First-principles data

| Compound | Symmetry | Theory | Remark | top zone-centre optical mode [cm^-1] | observed |
|---|---|---|---|---|---|
| triclinic C2H7GdO8S | P-1 | r2SCAN+rVV10 | without LO-TO splitting | 3577 | - |
| tetragonal BaNi2As2 | - | r2SCAN | without LO-TO splitting | 245 | highest zone-centre phonon 235.2 cm⁻¹ (tetragonal ThCr2Si2-type, single crystal, 300 K, polarised Raman scattering) |
| monoclinic CsHgAsS3 | P2_1/c | r2SCAN+rVV10 | without LO-TO splitting | 391 | - |
| hexagonal ZrPtAl | P-62m | r2SCAN | without LO-TO splitting | 341 | - |
| monoclinic Al(SO4)(OH) | C2/c | r2SCAN | without LO-TO splitting | 3739 | - |
| orthorhombic NaIO2F2 | Cmcm | r2SCAN | without LO-TO splitting | 864 | - |
| TlTaSe3 | Pnma | r2SCAN+rVV10 | has imaginary modes; without LO-TO splitting | 280 | - |
| rhombohedral Pb2GeI6 | R-3m | r2SCAN+rVV10 | has imaginary modes; without LO-TO splitting | 164 | - |
| SiTe2 | Ibam | r2SCAN+rVV10 | without LO-TO splitting | 411 | - |
| monoclinic CaVOS2 | C2/m | r2SCAN | without LO-TO splitting | 694 | - |
| β-Cu2V2O7 | C2/c | r2SCAN | without LO-TO splitting | 967 | - |
| triclinic CaAuF5 | P-1 | r2SCAN | without LO-TO splitting | 604 | - |
| CdUO4 | R-3m | r2SCAN | without LO-TO splitting | 659 | - |
| triclinic MgV5O10 | P1 | r2SCAN+U | without LO-TO splitting | 786 | - |
| monoclinic AlB12C2 | Cm | r2SCAN | without LO-TO splitting | 1184 | - |
| TlLuS2 | R-3m | r2SCAN | without LO-TO splitting | 283 | - |
| orthorhombic AgMgVO4 | Pnma | r2SCAN | without LO-TO splitting | 909 | - |
| tetragonal AgCuIn2S4 | I-42m | r2SCAN | without LO-TO splitting | 325 | - |
| rhombohedral V3N2 | R-3c | r2SCAN | without LO-TO splitting | 648 | - |
| BaPdCr2O8 | P-3 | r2SCAN | without LO-TO splitting | 952 | - |
| monoclinic Ba2WF8 | C2/m | r2SCAN+U | has imaginary modes; without LO-TO splitting | 623 | - |
| cubic SrNi3Pd4O12 | Im-3 | r2SCAN+U | has imaginary modes; without LO-TO splitting | 616 | - |
| trigonal HgCdS2 | P3m1 | r2SCAN+rVV10 | without LO-TO splitting | 296 | - |
| TaS5 | P21/m | r2SCAN+rVV10 | has imaginary modes; without LO-TO splitting | 531 | - |